r²SCAN gives ThNi2Pt3 (space group P6/mmm) a volume per atom of 16.5 Å^3/atom.
r2SCAN+U gives PbMnO(BO3) (space group No. 62) a volume per atom of 12.5 Å^3/atom. In the lab, it shows a volume of 12.16 Å³/atom (diffraction).
r²SCAN predicts that Hf2Co3BeSi4 (space group No. 115) has a volume per atom of 13.0 Å^3/atom.
r²SCAN predicts that Sc2Co3Al (space group No. 194) has a volume per atom of 14.6 Å^3/atom.
r2SCAN+rVV10 predicts that AlIrS3 (space group No. 33) has a volume per atom of 16.1 Å^3/atom.
r2SCANh gives LiNi2O4 (space group Fd-3m) a volume per atom of 9.1 Å^3/atom.
PBEsol predicts that CeThN3 (space group No. 14) has a volume per atom of 15.0 Å^3/atom.
PBE gives H4Si4B2O9 (space group No. 1) a volume per atom of 27.2 Å^3/atom.
r²SCAN predicts that Ba5Ti3O11 (space group No. 38) has a volume per atom of 14.8 Å^3/atom.
r²SCAN gives USc2Hf2Pt5 (space group No. 63) a volume per atom of 19.3 Å^3/atom.
r²SCAN gives ordered PdIn0.5Ga0.5 (space group No. 225) a volume per atom of 16.1 Å^3/atom.
r2SCAN+rVV10 gives CoO(OH) (space group Pmn21) a volume per atom of 6.7 Å^3/atom. In experiments on CoO(OH) (P63/mmc), the volume is 7.77 Å³/atom (diffraction).
r²SCAN gives HfTiMn4Rh6 (space group No. 12) a volume per atom of 14.7 Å^3/atom.
r²SCAN predicts that Nb6InAl (space group F4132) has a volume per atom of 18.1 Å^3/atom.
HSEsol predicts that Na4InBr5 (space group No. 87) has a volume per atom of 28.0 Å^3/atom.
HSE06+D3 gives ClO2F (chloryl fluoride) (space group No. 8) a volume per atom of 18.0 Å^3/atom.
r2SCAN+U gives Cs2LiMoF5 (space group No. 123) a volume per atom of 18.7 Å^3/atom.
r²SCAN gives Fe2ZnGaAl4 (space group Pnnm) a volume per atom of 15.4 Å^3/atom.
r²SCAN gives LiTaFe2H6 (space group No. 225) a volume per atom of 6.9 Å^3/atom.
r²SCAN predicts that Na2Zn2TeO6 (space group No. 20) has a volume per atom of 12.1 Å^3/atom.
r2SCAN+D4 gives V2Pt3 (space group No. 12) a volume per atom of 14.5 Å^3/atom.
r2SCAN+rVV10 predicts that CsCrBr2Cl (space group No. 60) has a volume per atom of 30.3 Å^3/atom.
PBE gives LiYGa (space group No. 189) a volume per atom of 21.5 Å^3/atom.
r2SCAN+U predicts that Li2CoTiO4 (space group No. 5) has a volume per atom of 9.0 Å^3/atom.
r²SCAN predicts that TlAgPb2F6 (space group No. 156) has a volume per atom of 17.7 Å^3/atom.
r2SCAN+U gives K2MnF5 (space group C2/m) a volume per atom of 17.5 Å^3/atom.
r²SCAN gives Nb2Re4BeC (space group No. 38) (no spin) a volume per atom of 13.2 Å^3/atom.
r²SCAN predicts that Th2IrP2 (space group No. 139) has a volume per atom of 22.8 Å^3/atom.
r²SCAN predicts that NaAuSn (space group Pnma) has a volume per atom of 23.3 Å^3/atom. In experiments on it, the volume is 22.83 Å³/atom (diffraction).
r²SCAN predicts that YIrGe2Si (space group I4mm) (no spin) has a volume per atom of 18.3 Å^3/atom.
r²SCAN predicts that LiPdBe (space group No. 99) has a volume per atom of 13.4 Å^3/atom.
r²SCAN gives Gd2Pt15Cd3 (space group R-3m) a volume per atom of 16.6 Å^3/atom.